HgZnSSe (#160); PBE0; calculated smallest direct gap 1.424 eV
LaFBr2 (R3m), on the lattice of LaFI2; HSE06+D3 (remark: doubtful: two programs disagree under rev-vdW-DF2); calculated smallest direct gap 5.459 eV
B2Se3 (P3121); PBE0@PBE; calculated smallest direct gap 3.275 eV
Sn2Si5C (I-4), +3.6% biaxial strain in the (001) plane, other dimensions held; PBE0; calculated smallest direct gap 1.376 eV
FeN3O3Br (#186); HSE06+D3; calculated smallest direct gap 2.502 eV
GaSCl (P21/m); N12; calculated smallest direct gap 3.239 eV
Cu2ZnGeS2Se2 (#1); PBEsol; calculated smallest direct gap 0.286 eV; vs experiment: Cu2ZnGeS2Se2 (alloy, I-4): band gap = 1.69 eV (film, external quantum efficiency edge)
SrCuInS3 (#63), -1.5% uniaxial strain along [001], other dimensions held; HSE06; calculated smallest direct gap 1.633 eV
BaScAuTe3 (#63), -1.6% biaxial strain in the (001) plane; HSE06; calculated smallest direct gap 1.129 eV; energy relative to the unstrained structure 4.754 meV/atom; avg. in-plane stress (+ = tension) -1.617 GPa
AuAlS2 (#160); LDA; calculated smallest direct gap 1.152 eV
tetradymite-type Bi2Te2Se (R-3m), +4.5% uniaxial strain along [11-20]; HSE06+D3; calculated smallest direct gap 0.381 eV; energy relative to the unstrained structure 11.95 meV/atom; σ (uniaxial, tension positive) 2.502 GPa; vs experiment: Bi2Te2Se (R-3m): band gap = 0.3 eV (n-type)
octafluoronaphthalene (C10F8), +0.8% uniaxial strain along [010]; HISS; calculated smallest direct gap 4.274 eV
MgP2O6 (P-31m), on the lattice of MgAs2O6; HSE06; calculated smallest direct gap 5.962 eV; shear modulus (VRH average) 81.26 GPa; polycrystalline Young's modulus (Hill) 189.6 GPa; c11 322.6 GPa; c12 72.17 GPa; c13 -2.41 GPa
KO3I (#11); HSE06@PBE; calculated smallest direct gap 4.093 eV; vs experiment: KO3I (P1): optical gap = 4.02 eV (single crystal, 298 K, optical absorption edge)
Rb2PbBr4 (C2/m), on the lattice of Rb2PbI4; M05-2X; calculated smallest direct gap 6.106 eV
Li3LaAs2 (#164); M06-SX; calculated smallest direct gap 1.510 eV; median of the energy distribution of optical transitions 4.014 eV
SrB2O4 (#66); r2SCAN-L; calculated smallest direct gap 5.176 eV
IrSbS (#14); HSE06; calculated smallest direct gap 1.820 eV
CaHgPH (#166); PBEsol; calculated smallest direct gap 0.510 eV
CaGaNO (Pca21); r²SCAN; calculated smallest direct gap 2.254 eV
YNbS4 (#15); HSE06; calculated smallest direct gap 1.215 eV
Ge2O3H2 (#148); r2SCAN+D3(BJ); calculated smallest direct gap 5.189 eV
M-type LuTaO4, +1% biaxial strain in the (001) plane; WC; calculated smallest direct gap 4.163 eV
C14H12N2S4 (P-1); r2SCAN+D3(BJ); calculated smallest direct gap 0.883 eV
C4H8I4Sn (#114), at 3 GPa; rVV10; calculated smallest direct gap 2.608 eV
ordered GeSe0.75Te0.25 (#6), +0.8% uniaxial strain along [010]; evGW@r2SCAN; calculated smallest direct gap 1.206 eV
Ga5N3O3 (#25); HLE16; calculated smallest direct gap 2.422 eV
In2Al5As4Sb3 (R3m), -0.75% uniaxial strain along [0001]; HSE06; calculated smallest direct gap 0.376 eV
AuAlSTe (I212121); M11; calculated smallest direct gap 5.506 eV
Ba2SrTa2O8 (R-3m), on the lattice of Ba2SrV2O8; r²SCAN; calculated smallest direct gap 5.320 eV
Al8N4AsP3 (Cm), +2.25% uniaxial strain along [010]; BLYP; calculated smallest direct gap 0.290 eV
Mg3Zn3S2Se4 (P3m1); SCAN0; calculated smallest direct gap 3.915 eV